Simulation summary

At the r2SCAN meta-GGA level, Cd2Zn4Se4STe (P1) (at the lattice parameters of Mg2Zn4Se4STe) (remark: without LO-TO splitting) shows a top zone-centre optical mode of 317 cm⁻¹.
According to WC, Pb3S2Se (I4/mmm) has an electron effective mass of 0.13 m₀.
At the r2SCAN meta-GGA level, GaAlIn3BAs6 (Cm) shows a V/N of 23.8 A^3/atom.
According to r2SCAN meta-GGA, Al3PAs2 (Imm2) (at 2 gigapascals) (remark: without LO-TO splitting) has a top zone-centre optical mode of 437 cm⁻¹.
At the r2SCAN+D3(BJ) level, Sn4HfS4Se6 (P3m1) shows an electron effective mass of 0.45 m₀.
At the r2SCAN+rVV10+SOC level, TiV2C2 (R-3m) shows a formation energy of -0.79 eV atom⁻¹.
At the PET-OMAD-S (machine-learned potential) level, ZrCuSn (P63mc) (+1.5% biaxial strain in the (0001) plane) shows a V/N of 18.6 A^3/atom.
At the MACE-MPA-0 (machine-learned potential) level, SiGe9 (I-4m2) shows a single-crystal elastic constant C44 of 54.55 GPa, a Poisson's ratio ν_H in the Hill approximation of 0.258, an empirical-model Hv of 6.536 GPa, a longitudinal acoustic velocity (polycrystalline average) of 5.196 km s⁻¹, a transverse acoustic velocity v_T in polycrystalline form of 2.966 km s⁻¹ and a θ_D from elastic constants of 345.0 K.
According to TASK, RbLaSeTe (R3m) has a calculated VBM–CBM gap of 3.08 eV.
At the DFT (PBEsol) level, Y2In2GaN5 (R-3m) (-2.25% (10-10) biaxial strain, out-of-plane dimension fixed) shows a wavenumber of the lowest-lying optical phonon at the Brillouin zone centre (negative if imaginary) of 71.94 cm⁻¹.
At the GW (G₀W₀@HSE06) level, GaAl3N4 (R3m) shows a calculated VBM–CBM gap of 4.52 eV. In the lab, Al0.75Ga0.25N (alloy, wurtzite, P63mc) shows a band gap of 5.25 eV (film, 300 K, deep-UV photoluminescence).
According to r2SCANh, Mg2SnSiN4 (I-42m) (-4.5% [100] uniaxial strain) has a calculated VBM–CBM gap of 2.61 eV.
According to evGW0@PBEsol, HfZr2Se3S3 (P1) has a calculated VBM–CBM gap of 1.47 eV.
At the r2SCAN meta-GGA level, SrLa2TiO6 (C2/m) shows a formation energy of -3.46 eV atom⁻¹.
At the HSE06 hybrid DFT level, Co2C (Pnnm) (-2.25% (001) biaxial strain, out-of-plane dimension fixed) shows an average DOS within approximately ±0.2 eV of the Fermi level of 0.429 states/eV per atom, a ΔE vs. the undeformed cell of 19.55 meV atom⁻¹ and a mean in-plane stress σ_∥ (positive = tensile) of -17.14 GPa.
At the DFT (PBEsol) level, NaHHfF6 (P1) shows a crystallographic density D_x of 4.248 g/cm3, an average nearest-neighbor distance ⟨d_NN⟩ of 1.708 Å, a b-axis lattice constant of 5.201 Å, a cell parameter along the c axis of 5.219 Å and a mean Na-site bond distance (CN = 7) of 2.456 Å.
According to vdW-DF2, TiIrGeSi (P4mm) has an average DOS within approximately ±0.2 eV of the Fermi level of 0.605 states/eV per atom and a mean Fermi velocity ⟨v_F⟩ of 3.398 10⁵ m/s.
According to revPBE0, Mo2SSeTe2 (R3m) (+2.4% (0001) biaxial strain, out-of-plane dimension fixed) has a calculated VBM–CBM gap of 1.29 eV.
According to DFT (PBEsol), YGaCO (R-3m) (-4.5% uniaxial deformation along [1-100], cell otherwise fixed) has a calculated lowest direct band-gap energy E_dir of 1.459 eV.
At the PET-OMat-S+D3(BJ) (machine-learned potential) level, LaAlSeS (Pm) shows a V/N of 23.0 A^3/atom.
According to r2SCAN+D3(BJ), BaLaTe2 (R-3m) (+1% biaxial strain in the (0001) plane) has a calculated VBM–CBM gap of 0.00 eV.
At the r2SCAN meta-GGA level, RbMoTeO6 (P312) (+1% uniaxial deformation along [0001], cell otherwise fixed) shows an average DOS within approximately ±0.2 eV of the Fermi level of 0.207 states/eV per atom.
At the PET-OMAD-S (machine-learned potential) level, Ca3SnTe4 (Pm-3m) shows a V/N of 31.2 A^3/atom.
According to DFT-LDA, SrBi2S4 (R-3m) (remark: without LO-TO splitting) has a top zone-centre optical mode of 270 cm⁻¹.